First-principles data

Compound; Space group; Case; Functional; Remark; Result; lab value
Al5NAs2Sb2; Cm, No. 8; -; DFT-PBEsol; -; density of states within about 0.2 eV of the Fermi level 0.091 states/eV per atom; -
ZnTe; P42/mnm, No. 136; -; PBEsol+U; -; volume 29.1 Å³ per atom; ZnTe (F-43m): volume 28.22 Å³/atom (diffraction)
BiNiO3; R3m, No. 160; with the lattice vectors of BiFeO3; MS-B86bl; -; net moment 0.20 μB per atom; -
Ce2Ru2Al2C; C2/m; -1.5% uniaxial strain along [100]; DFT-PBEsol; -; "lattice constant a 10.61 Å; lattice constant b 4.272 Å; lattice constant c 7.053 Å; density 7.180 g/cm³; mean distance to the nearest neighbour 2.276 Å; shortest distance from Al to its first shell of neighbours 2.459 Å"; -
CaPdInGe; R3m, No. 160; -; DFT-PBEsol; -; volume 22.7 Å³ per atom; -
parkerite-type Pd3Bi2Se2; -; uniaxial strain ∥ [001]: -0.75%; vdW-DF; -; volume 24.1 Å³ per atom; -
BaPbIrGe2; I4mm, No. 107; -; DFT-PBEsol; -; "density of states within about 0.2 eV of the Fermi level 0.352 states/eV per atom; shear modulus (Hill average) 39.57 GPa; Young's modulus (Hill average) 102.6 GPa; elastic constant C11 153.0 GPa; elastic constant C12 44.57 GPa; elastic constant C13 55.33 GPa"; -
ordered Cr4In0.5Ga0.5; P4/m, No. 83; +1.5% shear deformation between [110] and [001]; DFT (r2SCAN); -; net moment 0.00 μB per atom; -
BaAu2O2; I41/amd, No. 141; -; DFT (r2SCAN); -; volume 19.1 Å³ per atom; -
SrFeAlSe4; P4/nbm, No. 125; -; rSCAN; -; largest spin moment on one atom 3.744 μB; -
ordered Ga0.25Sc0.75N; C2/m, No. 12; -; DFT-PBEsol; -; hole mass (harmonic mean over directions) 0.460 m_e; -
FeTi2Te4; C2/m, No. 12; -; DFT-PBEsol; without LO-TO splitting; top optical phonon 274 cm⁻¹; -
MoNi2Si2; I4/mmm, No. 139; -; PBEsol+DMFT; -; "largest lasting moment of a d shell in the paramagnet 0.140 μB; largest instantaneous moment of a d shell 1.738 μB; mass enhancement of the quasiparticles 1.170"; -
Sr3Ge2O7; I4/mmm, No. 139; -; DFT-PBEsol; -; volume 12.1 Å³ per atom; -
ZnIr2Ge; Fm-3m; -; hybrid DFT (HSE06); -; theoretical band gap 0.00 eV; -
Pb2CrWO6; Fm-3m, No. 225; uniaxial strain ∥ [110]: +0.8%; DFT (r2SCAN); -; net moment 0.20 μB per atom; -